Calculated properties

In experiments on PbCu2O2 (C2/c), the volume is 15.08 Å³/atom (diffraction).
Task: estimate the r2SCAN+D4 result for the lead copper oxide PbCu2O2 (space group C2/c).
Answer: volume 14.8 Å³/atom

Q: What does PBEsol give for scheelite-type BaWO4 (space group I41/a)?
A: The volume is 16.4 Å³/atom.